| Formula | Space group | Functional | V/N [Å^3/atom] | expt. |
|---|---|---|---|---|
| Li<sub>2</sub>AuSn | F-43m, No. 216 | TPSS | 17.2 | volume 16.68 Å³/atom (diffraction) |